First-principles data

formula, space group, system, lab value, method, remark, result
cubic boron monophosphide, -, (110) in-plane biaxial strain of -1.2%, unstrained BP (F-43m): volume = 11.68 Å³/atom (diffraction), GFN1-xTB (tight binding), -, volume 12 Å³/atom
Ni3Fe2Mn, No. 12, (100) in-plane biaxial strain of -0.5%, -, DFT (PBEsol), -, magnetic moment 1.5 μB/atom
ordered YAl0.5Ga0.5O3, No. 146, -, -, PBE0, -, calculated smallest direct gap 6.148 eV
gaspéite (nickelous carbonate), -, -, -, DFT (PBE), -, calculated smallest direct gap 1.694 eV
NbBiBa2O6, No. 123, same cell size and shape as Sr2BiNbO6, "NbBiBa2O6 (double perovskite, R-3): band gap = 2.8 eV (film, 300 K, UV-vis-NIR absorption)", DFT-LDA, -, calculated band gap 0.0 eV
SnSi2Ge3, I-4m2, -, -, MACE-MPA-0 (machine-learned potential), -, volume 24 Å³/atom
Nb4TaZrN6, No. 156, (0001) in-plane biaxial strain of +0.75%, -, DFT (PBEsol), -, calculated band gap 0.0 eV
ordered Sc0.75Al0.25N, No. 166, under uniaxial strain of +2% in the [11-20] direction, -, PET-OMAD-S (machine-learned potential), -, "energy relative to the unstrained cell 4.715 meV/atom; uniaxial stress, positive in tension 7.075 GPa"
InGaN2, P-4m2, +3.6% shear strain between [110] and [001], -, GFN1-xTB (tight binding), without LO-TO splitting, highest zone-center phonon 439 cm-1
Ge3Bi2Te6, R3m, -, volume = 28.37 Å³/atom (diffraction), rev-vdW-DF2, -, volume 31 Å³/atom
TaVO4, No. 109, -, -, PBE+U, -, largest spin moment on one atom 1.900 μB
Zr3Ag3Sn2, P4mm, -, -, PET-OMat-S (machine-learned potential), -, formation energy -0.2 eV/atom
GeS, -, sheet, -, r2SCAN meta-GGA, -, ionization potential 5.4 eV
AlB3Sb4, P-6m2, -, -, PBE+D3(BJ), -, volume 24 Å³/atom
InCdAlO4, No. 160, -, -, DFT (PBE), -, volume 13 Å³/atom
Ti3WO8, No. 8, (001) in-plane biaxial strain of -1.6%, -, DFT-LDA, -, "density of states within about 0.4 eV of the Fermi level 0.219 states/eV per atom; energy relative to the unstrained cell 7.315 meV/atom; mean in-plane stress, positive in tension -6.232 GPa"
WSSe, -, "sheet, +4% uniaxial strain along a shortest lattice vector, other dimensions held", -, vdW-DF-C09, -, ionization potential 5.5 eV
ordered Hf0.75Zr0.25S2, No. 12, -, -, rev-vdW-DF2, -, volume 22 Å³/atom
ordered In0.5Ga0.5Se0.75Te0.25, No. 156, (0001) in-plane biaxial strain of -4.5%, -, PBE+D3, -, "energy relative to the unstrained cell 30.93 meV/atom; mean in-plane stress, positive in tension -4.154 GPa"
ordered WTiSe0.5S0.5Te3, No. 6, (001) in-plane biaxial strain of -0.75%, -, optB88-vdW, -, "density of states within about 0.4 eV of the Fermi level 0.426 states/eV per atom; energy relative to the unstrained cell 1.274 meV/atom; mean in-plane stress, positive in tension -0.987 GPa"
YbZrWO6, P4mm, -, -, PET-OMat-S (machine-learned potential), -, volume 14 Å³/atom
Ti2ZrBa3O9, No. 99, under uniaxial strain of +2.4% in the [100] direction, -, DFT (PBEsol), -, volume 13 Å³/atom
TaTiRu2Co2, Imm2, -3% biaxial strain in the (010) plane, -, r2SCAN meta-GGA, -, longest distance from Ru to its first shell of neighbours 2.895 Å; strain normal to the (010) plane 3.061 %
GeTeO4, No. 65, same cell size and shape as SnTeO4, -, HSE06@PBE, -, calculated band gap 1.0 eV
TaBiC2, No. 160, -, -, PBEsol+D3(BJ)+SOC, -, volume 18 Å³/atom
RhMgGe3, No. 107, -, -, PET-OMat-S (machine-learned potential), -, formation energy -0.2 eV/atom
rhodium monotelluride, No. 194, -, -, DFT (PBEsol), -, bulk modulus 146 GPa
NbTaO5, No. 71, -, -, DFT (PBE), -, longest distance from O to its first shell of neighbours 2.204 Å
FeAlP2S6, -, "two-dimensional (2D) nanosheet, +1.2% uniaxial strain along the shortest lattice vector", -, DFT (PBEsol), -, "largest spin moment on one atom 2.670 μB; energy relative to the unstrained cell 0.876 meV/atom; uniaxial stress, positive in tension 0.875 N/m"
ordered Sn0.5Ge0.5Se, No. 31, -, -, r2SCAN meta-GGA, -, calculated band gap 0.8 eV
YLaBr3Cl3, No. 174, (0001) in-plane biaxial strain of +0.75%, -, r2SCAN meta-GGA, doubtful, hole mass (harmonic mean over directions) 1.064 m_e
Au4BeS6, No. 166, -, -, DFT (PBE), -, formation energy -0.1 eV/atom